First-principles data

Within rVV10, GeBi3SbSe7 (P3m1) is found to have a computed direct band gap of 0.162 eV.
Ag (Fm-3m) was studied in PET-OMat-S (machine-learned potential), where its Hill-averaged shear modulus G_H equals 21.73 GPa, its Young's modulus E in the Hill approximation equals 60.21 GPa, its elastic tensor component C11 equals 102.5 GPa, its elastic tensor component C12 equals 80.07 GPa and its elastic tensor component C44 equals 33.82 GPa. In the lab, it shows a shear modulus of 28 GPa (single crystal), a Young's modulus of 75.8 GPa (fcc, average), a C11 of 122 GPa (cubic, single crystal, 298 K, adiabatic), a C12 of 93 GPa (single crystal, 300 K) and a C44 of 46 GPa (single crystal, 300 K).
Within DFT-PBE, CsCl-type AlRu is found to have a calculated density of 7.846 g cm⁻³, an average distance from each atom to its closest neighbor of 2.601 Å, an a-axis length of 3.004 Å and an average distance from the Al site to its 8 nearest neighbors of 2.601 Å. Measurements on it find a density of 7.87 g/cm³ (CsCl type (B2), theoretical density) and a = 2.992 Å (quoted from Fleischer et al.).
beta-Si3N4 (P63/m) (started as P63) was studied in HSE06@PBE, where its computed VBM–CBM gap equals 5.78 eV. Measurements on Si3N4 (amorphous) find a band gap of 5.0 eV (stoichiometric).
Within HSE03, RuPBr (P-6m2) is found to have a magnetization M of 0.62 μB/atom.
Within DFT-PBEsol, gamma-TaNO is found to have a distance from nitrogen to the closest atom in its first coordination shell of 1.918 Å and a largest N–ligand distance in the first coordination shell of 2.193 Å.
Within PBE+SOC, cubic GeTe (Fm-3m) is found to have a cell volume per atom of 27.6 Å³/atom. When GeTe (Fm-3m) is measured, the volume is 26.81 Å³/atom (diffraction).
Within PET-OMAD-S (machine-learned potential), ordered CdS0.75Se0.25 (Pm) is found to have a cell volume per atom of 25.5 Å³/atom.
Within DFT (LDA), Fe3Pt2Ni5 (C2/m) is found to have a mean density of states in a window of roughly ±0.2 eV centred on E_F of 1.159 states/eV per atom, a spin polarisation of the electronic states near the Fermi level of -66.08 % and a largest atomic spin magnetic moment of 2.784 μB.
SnTiSi2O8 (Cmmm) was studied in MACE-MPA-0 (machine-learned potential), where its lowest zone-centre optic mode frequency (negative when imaginary) equals 156.2 cm⁻¹.
Y3GaC (Pm-3m) (on the lattice of Y3PbC) was studied in DFT-r2SCAN, where its average distance from each atom to its closest neighbor equals 2.657 Å and its average distance from the Ga site to its 12 nearest neighbors equals 3.470 Å.
Within PW91, Hf2TiMoSi4 (Pmmm) (remark: doubtful: it includes the strain energy of another functional's geometry) is found to have a ΔE_f of -0.33 eV per atom.
Within PET-OMat-S (machine-learned potential), In4AuSb5 (Cm) is found to have a Hill-averaged shear modulus G_H of 8.25 GPa, a Young's modulus E in the Hill approximation of 23.12 GPa, an isotropic Poisson ratio (VRH) of 0.401, a longitudinal acoustic velocity (polycrystalline average) of 2.894 km s⁻¹, an aggregate shear-wave velocity V_S of 1.174 km s⁻¹ and a Debye temperature from elastic wave velocities of 120.9 K.
Within DFT-PBEsol, Pb2HfSnO6 (P4/mmm) (at 8 GPa) is found to have an a-axis length of 4.045 Å, a unit-cell edge length c of 8.024 Å, a calculated density of 10.21 g cm⁻³, an average distance from each atom to its closest neighbor of 2.176 Å, a distance from hafnium to the closest atom in its first coordination shell of 2.018 Å and a largest Hf–ligand distance in the first coordination shell of 2.023 Å.
Within DFT-PBE, Pb2SnTiO6 (Pmm2) is found to have a m_e* of 0.82 m₀.
Within DFT-r2SCAN, AgNiSn (I4/mmm) is found to have a mean density of states in a window of roughly ±0.2 eV centred on E_F of 0.389 states/eV per atom.